DFT results

When the (010) surface of Ga2Al3P2As3 (Cm) (5.9 Å film) is calculated with HSE06@PBE, the ionization energy is 5.79 eV. When the (11-20) surface of Cs2PtC2 (P-3m1) (11.5 Å film) is calculated with PW91, the ionization energy is 1.94 eV. When a (11-20)-oriented surface of GaAlPAs (P3m1, no. 156) (slab thickness = 7.9 Å) is calculated with LDA, the ionization energy is 5.53 eV. When the (111) surface of fluorite CdF2 (Fm-3m) (19.0 Å film) is calculated with HSE06@PBE, the ionization energy is 9.97 eV. Experimentally, CdF2 (Fm-3m) has an ionisation energy of 11.7 eV (photoemission threshold, Ar-sputtered and annealed surface, UPS). We ran PBE+D3(BJ) on an atomically thin sheet of TaNbWS6 (Cm, no. 8) (2L) and found that its ionization energy is 5.81 eV. When an atomically thin sheet of SnPtS2Se2 (C2/m, no. 12) (2L) is calculated with PBE+D3(BJ), the ionization energy is 5.33 eV. We ran LDA on a sheet of CdZnCl2Br2 (Cm) (1 layer) and found that its ionization energy is 7.39 eV. We ran PBEsol+D3(BJ) on the (001) surface of GeSiO4 (P21) (21.4 Å film) and found that its ionization energy is 7.92 eV. When a (010)-oriented surface of Al4PAsSb2 (Cm, no. 8) (slab thickness = 8.3 Å) is calculated with PBEsol, the ionization energy is 5.13 eV. When a (010)-oriented surface of LiBeBO3 (P-1, no. 2) (slab thickness = 4.0 Å) is calculated with HSE06@PBE, the ionization energy is 7.26 eV. When a (110)-oriented surface of ScInN2 (P4/mmm, no. 123) (slab thickness = 9.1 Å) is calculated with SCAN, the ionization energy is 3.92 eV. We ran HSE06@PBE on a sheet of BiSbS3 (C2/m) (1 layer) and found that its ionization energy is 6.58 eV. We ran LDA on a (010) surface slab of YScInN3 (thickness ≈ 7 Å, indices referred to the ordered cell) and found that its ionization energy is 4.25 eV. We ran PBE on the (11-20) surface of MgZnSe2 (P3m1) (8.3 Å film) and found that its ionization energy is 6.04 eV. When an atomically thin sheet of Hf2Zr3S10 is calculated with PBEsol, the ionization energy is 6.45 eV. When an atomically thin sheet of In2SeS (P-3m1, no. 164) (4L) is calculated with PBE, the ionization energy is 5.62 eV. When a (11-20)-oriented surface of α-aluminum trihydride (slab thickness = 9.0 Å) is calculated with AM05, the ionization energy is 6.35 eV. We ran PBE+D3(BJ) on an atomically thin sheet of Bi3SbTe6 (Pm, no. 6) (2L) (remark: doubtful) and found that its ionization energy is 4.93 eV. We ran HSE06@PBE on the (010) surface of Al5InP3As3 (Cm) (6.0 Å film) and found that its ionization energy is 5.87 eV. When a sheet of Bi5SbTe3Se6 is calculated with HSE06 (remark: doubtful), the ionization energy is 5.73 eV. When an atomically thin sheet of stannic selenide is calculated with PBEsol, the ionization energy is 6.09 eV. When a (001)-oriented surface of plumbous iodide (P42/mnm, no. 136) (slab thickness = 4.7 Å) is calculated with PBEsol, the ionization energy is 6.13 eV. When the (11-20) surface of Mg3ZnSe4 (R-3m) (3.8 Å film) is calculated with PBEsol, the ionization energy is 6.38 eV. When the (101) surface of BaZn2P2 (I4/mmm) (3.8 Å film) is calculated with optB88-vdW, the ionization energy is 4.31 eV. As measured, BaZn2P2 (I4/mmm) has an ionisation energy of 4.9 eV (powder, photoelectron yield spectroscopy).